ScSiTe3 (P-31m) | r2SCAN+D3(BJ) | second-order elastic constant C13 9.53 GPa | second-order elastic constant C33 28.07 GPa | second-order elastic constant C44 9.70 GPa | Hill-averaged Poisson ratio 0.227
Ti6Fe5Al (Immm) | SevenNet-0 (machine-learned potential) | Voigt–Reuss–Hill shear modulus 28.11 GPa | VRH Young's modulus 80.18 GPa | Hill-averaged Poisson ratio 0.426 | polycrystalline longitudinal sound velocity 5.962 km s⁻¹ | v_t (polycrystal) 2.141 km s⁻¹ | θ_D from the mean sound velocity 304.9 K
Mg2ZnHgSe4 (Cm), +2% uniaxial strain along [100], other dimensions held | MACE-MPA-0 (machine-learned potential) | energy difference ΔE with respect to the unstrained lattice 2.700 meV per atom | uniaxial stress (tension positive) 1.571 GPa
Nd2CuO4 (I4/mmm), on the lattice of Dy2CuO4 | DFT (PBEsol) | N(E) within ~0.2 eV of E_F 1.649 states/eV per atom | spin polarisation in the vicinity of the Fermi level 95.63 % | maximum atom-resolved spin moment 2.690 μ_B [lab value: Nd2CuO4 (I4/mmm): ordered moment 1.3 μB (for Nd, roughly, at 0.4 K, by neutron scattering, on a single crystal)]
Mg2CdZnO4 (Pm), +1.6% uniaxial strain along [100] | DFT (PBEsol) | volume 12.9 Å³ per atom
Ti6C5S (C2/m), at 9 GPa | HSE06 hybrid DFT | N(E) within ~0.4 eV of E_F 0.211 states/eV per atom
Mg2V3O8 (C2/m) | GAM (remark: doubtful: the gap is so narrow that the bands may be crossed or inverted) | theoretical band-gap energy 0.04 eV
NaSr2Fe2N3 (C2/c), -3% uniaxial strain along [100] | PBEsol+DMFT | highest long-lived on-site d-electron moment in the paramagnetic (PM) phase 2.451 μ_B | largest instantaneous d-shell magnetic moment 2.750 μ_B
Y3Pt2Ni3 (P-62m), on the lattice of Y3Pt2Au3 | PBEsol+DMFT | highest long-lived on-site d-electron moment in the paramagnetic (PM) phase 0.263 μ_B | largest instantaneous d-shell magnetic moment 1.010 μ_B | quasiparticle mass enhancement 1.600
Ge6Se5Te (C2/m) | PET-MAD-S 1.6 (machine-learned potential) | volume 23.7 Å³ per atom
Y2Ag2MgGa2 (P-1), P-1 order | HSE06 hybrid DFT (remark: doubtful: it includes the strain energy of another functional's geometry) | formation energy per atom -0.40 eV/atom
Mg5Zn (Amm2) | PET-OMAD-S (machine-learned potential) | bulk elastic modulus 39 GPa
C14 NbCo2 (P6_3/mmc) | r2SCAN meta-GGA | magnetic moment 1.26 Bohr magnetons per atom
Hf2S3Te (P3m1) | r2SCAN+D3(BJ) | bulk elastic modulus 34 GPa
SiO2 (P2_12_12_1), +0.5% biaxial strain in the (001) plane | r2SCAN meta-GGA | theoretical lowest direct bandgap 6.198 eV [lab value: unstrained SiO2 (P42/mnm): optical gap 8.75 eV (single crystal, 290 K, optical absorption threshold)]
Na5AuCl4 (C2/m) | r2SCAN-L | theoretical band-gap energy 3.07 eV
LuGd3Mn2Ga6 (C2/m) | PBE+U | maximum atom-resolved spin moment 6.940 μ_B
Zr2S2SeTe (P2_1/m) | DFT (PBEsol) | calculated density 4.862 g cm⁻³ | mean nearest-neighbour distance 2.614 Å | cell parameter a 6.497 Å | b-axis length 3.711 Å | c 12.88 Å | lattice angle β of the conventional cell 94.78 °
GeSe2 (Fdd2), -2.4% biaxial strain in the (100) plane | r2SCAN meta-GGA | energy difference ΔE with respect to the unstrained lattice 4.159 meV per atom | average in-plane normal stress (+ tensile, − compressive) -0.889 GPa
WTiO4 (I4_1md), +2.4% biaxial strain in the (001) plane | DFT (PBEsol) | theoretical band-gap energy 0.00 eV
Ta3B2 (P4/mbm), -4.5% biaxial strain in the (110) plane | MACE-MPA-0 (machine-learned potential) | volume 12.0 Å³ per atom
SiSn (P63mc), +2% biaxial strain in the (0001) plane | GFN1-xTB (tight binding) | lowest zone-center optical phonon frequency (negative if imaginary) 23.95 cm^-1
SrNa2SiTe4 (I222), on the lattice of SrAg2SiTe4 | HSE06 hybrid DFT | theoretical band-gap energy 1.62 eV
Ca4Ti3O10 (I4/mmm) | N12 | theoretical lowest direct bandgap 2.235 eV
Ni4Cu3 (I4/mmm), -0.75% biaxial strain in the (001) plane | HSE06 hybrid DFT | magnetic moment 0.44 Bohr magnetons per atom
Mg2Zn3O5 (Imm2) | r2SCAN meta-GGA | longest Mg bond length in the first coordination shell 1.965 Å
Y2NiSnO6 (P4/mmm) | PET-OMat-S (machine-learned potential) | volume 12.4 Å³ per atom
SNF3 (Pnma), at 2 GPa | rev-vdW-DF2 | theoretical lowest direct bandgap 3.783 eV
NaMg5 (P6/mmm) | SevenNet-l3i5 (machine-learned potential) | Voigt–Reuss–Hill shear modulus 12.51 GPa | VRH Young's modulus 32.23 GPa | second-order elastic constant C11 39.88 GPa | second-order elastic constant C12 18.47 GPa | second-order elastic constant C13 15.95 GPa | second-order elastic constant C33 48.61 GPa
USbTe (P4/nmm) | DFT-LDA | formation energy per atom -0.41 eV/atom
LaCoGe (P4/nmm), spins alternating (110) planes | HISS | N(E) within ~0.4 eV of E_F 0.419 states/eV per atom | maximum atom-resolved spin moment 1.846 μ_B
SbNO (I2_12_12_1) | HSE06 hybrid DFT (remark: doubtful: two programs disagree under PBEsol) | directional harmonic mean hole mass ⟨1/m_h*⟩⁻¹ 3.641 m₀